Crystal; Symmetry; Functional; Average volume per atom [Å³/atom]; observed
KBC4N4; I4_1/a, no. 88; DFT-r2SCAN; 17.3; -
CeNa6O5; I4mm, no. 107; r2SCAN+rVV10; 14.0; -
KIOF4; P1, no. 1; DFT-r2SCAN; 17.5; -
Ca5Sb4; Cmce, no. 64; r2SCAN+rVV10; 30.2; -
beta-HfNBr; R-3m, no. 166; DFT-r2SCAN; 19.0; HfNBr (Pmmn): volume = 21.12 Å³/atom (diffraction)
ZnGdBr5; P4/n, no. 85; DFT-r2SCAN; 32.2; -
Sn4Th5; P6_3/mcm, no. 193; DFT-r2SCAN; 29.9; volume = 28.83 Å³/atom (diffraction)
GaTlNa2Se4; I-4, no. 82; r2SCAN+rVV10; 28.3; -
KSi2BS6; P1, no. 1; DFT-r2SCAN; 27.2; -
Cs2SiAs2; Ibam, no. 72; r2SCAN+rVV10; 35.0; volume = 35.06 Å³/atom (diffraction)
MgFeIrS4; Imma; DFT-r2SCAN; 18.3; -
PdTe2; P-3m1, no. 164; r2SCAN+rVV10; 24.5; volume = 23.90 Å³/atom (113 K, diffraction)
Ag2BeO2; Ibam; DFT-r2SCAN; 15.0; -
Pt2K3RbC4; P6_3mc, no. 186; DFT-r2SCAN; 24.3; -
LuYOs6B4; P6/mmm; DFT-r2SCAN; 13.2; -
SnBi4Te4; P-3m1, no. 164; DFT-HSE06; 34.7; -
VLiO3; C2/m, no. 12; r2SCAN+rVV10; 13.2; -
Be2Mg5B13; R-3m, no. 166; DFT-PBE; 9.0; -
AuTlS2; P4/mbm, no. 127; r2SCAN+rVV10; 24.2; -
KNO3; P4bm; DFT-PBE; 15.3; KNO3 (R3m): volume = 15.53 Å³/atom (298 K, diffraction)
Cu2YC2; I4/mmm, no. 139; DFT-r2SCAN; 14.2; -
ZrIn2I6; P2_1/c, no. 14; DFT-r2SCAN; 41.6; -
MnTlTe2; R3m, no. 160; DFT-r2SCAN; 29.2; -
TlGaAlF7; C2/m; r2SCAN+rVV10; 13.2; -